DFT results

According to r²SCAN, RbKMgH4 [I4mm] (at 20 GPa) has an ε_s of 5.6. According to vdW-DF2, aluminum monotelluride [R-3m, #166] (remark: without LO-TO splitting) has an ω_max(Γ) of 417 cm^-1. As measured, unstrained BN (F-43m) has a refractive index of 2.1 (300 K, infrared). According to G0W0+BSE, wurtzite boron nitride (under uniaxial strain of -4.5% in the [11-20] direction, other dimensions fixed) has a n(589 nm) with excitonic effects of 2.184. At the LDA level, MgSnN2 [P3m1] (remark: without LO-TO splitting) shows an ω_max(Γ) of 675 cm^-1. According to PBEsol, Lu4PAsBi2 [P2/m, #10] (remark: without LO-TO splitting) has an ω_max(Γ) of 265 cm^-1. According to PBEsol, Sc3Zn2Ga [P-3m1] (-0.8% biaxial strain in the (0001) plane) (remark: without LO-TO splitting) has an ω_max(Γ) of 244 cm^-1. At the r2SCAN-L level, Ti3Ru5 [P-6m2, #187] (using the Mo3Ru5 cell parameters) shows a DOS within ~0.2 eV of E_F of 1.131 states/eV per atom. According to HSE06, L12 ZrPt3 (+0.75% (001) biaxial strain) (remark: without LO-TO splitting) has an ω_max(Γ) of 170 cm^-1.